DFT results

crystal; space group; case; functional; remark; result; observed
LuPO4; I41/a; (001) surface, 8.2 Å film; DFT-HSE06; -; "mean distance to the nearest neighbour 1.663 Å; distance between the film's outermost nuclei 7.222 Å; shortest distance between two atoms 1.531 Å"; -
BaMg₂Si₂; I4/mmm; substitutional Y on the Ba site, 1/5 substitution; DFT-r2SCAN; -; "lattice constant a 4.567 Å; lattice constant c 11.10 Å; mean distance from the doped site to its 16 nearest neighbours 3.468 Å; change in volume per atom -2.894 %"; -
AuS₂ScSeSn; Cmcm; (010) facet, 7.0 Å thick film; vdW-DF2; -; ionization energy 5.6 eV; -
CdMgO₃Zn; P6₃mc; neutral missing Cd atom, supercell size: 48 atoms; r2SCAN+rVV10; doubtful: the moment doesn't fit the electron count, so bands are partly filled on this k-mesh; "calculated widest gap near the Fermi level 0.808 eV; calculated gap between filled and empty levels 0.000 eV"; -
W2TiMoS8; Pmm2; neutral S vacancy (next to 2 Ti and 1 W), 24-atom cell, from the pure elements; r2SCAN+D3(BJ); -; formation energy 2.3 eV; -
GaY₃Zn₂; P4/mmm; -; DFT-PBEsol; -; "density of states within about 0.2 eV of the Fermi level 0.889 states/eV per atom; shear modulus (Hill average) 38.65 GPa; Young's modulus (Hill average) 97.71 GPa; elastic constant C11 100.6 GPa; elastic constant C12 49.92 GPa; elastic constant C13 54.96 GPa"; -
CuGa₂Pd₃; Ibam; (010) facet, 13.1 Å thick film; DFT-PBEsol; -; density of states within about 0.2 eV of the Fermi level 0.310 states/eV per atom; -
beta-In₂S₃; -; substitutional Ge on the In site (site 1 of 3), 1/16 substitution; vdW-DF2; doubtful; "net spin moment of the cell 0.106 μB; largest spin moment on one atom 0.028 μB"; -
Li₃Lu₃S₅Se; Cm; -; PET-MAD-S 1.6 (machine-learned potential); -; "shear modulus (Hill average) 34.72 GPa; Young's modulus (Hill average) 85.35 GPa; highest zone-centre vibration of the computed cell 292.4 cm⁻¹; energy of mixing from LiLuS2 and LiLuSe2 in the R-3m structure 3.218 meV/atom; Poisson's ratio (Hill average) 0.229; longitudinal speed of sound in a polycrystal 4.240 km/s"; -
Ga3Al2N2SbP2; Cm; -; PET-OMat-S (machine-learned potential); -; bulk modulus 90 GPa; -
Al₂MgZn₂; I4/mmm; (100) facet, 9.7 Å thick film; DFT-PBEsol; -; calculated band gap 0.0 eV; -
Ga₄HgSb₄Se; R3m; -; optPBE-vdW; -; calculated gap between filled and empty levels 0.000 eV; -
Al4PAs3; Pmn21; Be substituting for Al (site 3 of 4), 1 in 16; SevenNet-0 (machine-learned potential); -; substitution energy 0.7 eV; -
Cu₄In₂ScTi; P4/mmm; -; MS-B86bl; -; density of states within about 0.4 eV of the Fermi level 0.335 states/eV per atom; -
As₂In₄NSb; R3m; neutral H interstitial, supercell size: 32 atoms; TM; -; density of states within about 0.4 eV of the Fermi level 0.136 states/eV per atom; -
BaCu₃Pd₂; P6/mmm; substitutional Au on the Pd site, 1/12 substitution; r2SCAN+SOC; doubtful: it includes the strain energy of another functional's geometry; substitution energy -0.1 eV; -
BeP2; P41212; (001) surface, 4.2 Å film; MS2; -; ionization energy 5.6 eV; -
ordered SrMg₀.₅Zn₀.₅; R3m; (112̄0) facet, 4.7 Å thick film; WC; -; work function 1.6 eV; -
As₂NbSi₂Ti; P4mm; neutral Nb-on-Ti antisite defect, 24-atom supercell, referenced to the pure elements; SCAN; doubtful: it includes the strain energy of another functional's geometry; formation energy 0.1 eV; -
BaO₃Sn₂; Imma; (001) facet, 5.1 Å thick film; DFT-r2SCAN; -; ionization energy 4.5 eV; -
Hf₆NiSi₂; P6̄2m; substitutional Ge on the Si site, 1/6 substitution; r2SCAN+SOC; doubtful: it includes the strain energy of another functional's geometry; substitution energy 0.1 eV; -
Gd₂O₇Ti₂ pyrochlore; -; -; vdW-DF2; -; largest spin moment on one atom 6.746 μB; ordered moment = 6.7 μB (for Gd, give or take 0.1, the largest, on the ordered three quarters of sites, at 0.03 K, by neutron diffraction, on a powder)
Ba₂CaCu₂O₆Zn; P4/mmm; (101) facet, 3.7 Å thick film; DFT-HSE06; -; density of states within about 0.2 eV of the Fermi level 0.241 states/eV per atom; -
KNa2Sb; Fm-3m; (110) surface, 8.2 Å film; vdW-DF-cx; -; calculated band gap 0.3 eV; bulk KNa2Sb (Fm-3m): band gap = 1.0 eV
Cu₂H₃KO₁₀Se₂; C2/m; neutral missing Cu atom, supercell size: 36 atoms; DFT-HSE06; doubtful; calculated widest gap near the Fermi level 2.058 eV; -
As₂CoU; P4/nmm; substitutional La on the U site, 1/8 substitution; DFT-HSE06; doubtful: it includes the strain energy of another functional's geometry; substitution energy -0.3 eV; -
In₅Te₆; C2/m; neutral missing Te atom (site 1 of 2), supercell size: 33 atoms; r2SCAN+SOC; -; density of states within about 0.4 eV of the Fermi level 0.332 states/eV per atom; -
AgAuBaGe₂; I4̄m2; neutral missing Au atom, supercell size: 25 atoms; r2SCAN+SOC; -; density of states within about 0.4 eV of the Fermi level 0.377 states/eV per atom; -
HfSe₂TaTe₂; P1̄; neutral Se-on-Te antisite defect (next to 1 Hf and 2 Ta), 24-atom supercell, referenced to the pure elements; HSE06+D3(BJ); doubtful: it includes the strain energy of another functional's geometry; formation energy -0.6 eV; -
AsAu₂BaPSr; C222₁; -; DFT-r2SCAN; -; volume 26 Å³ per atom; -
AgAuScY; F4̄3m; (110) facet, 4.9 Å thick film; DFT-HSE06; doubtful: it includes the strain energy of another functional's geometry; surface energy 1.0 J/m²; -
cubic Laves phase Os₂Th; -; substitutional Y on the Th site, 12.5% Y doping; DFT-HSE06; -; density of states within about 0.4 eV of the Fermi level 0.641 states/eV per atom; -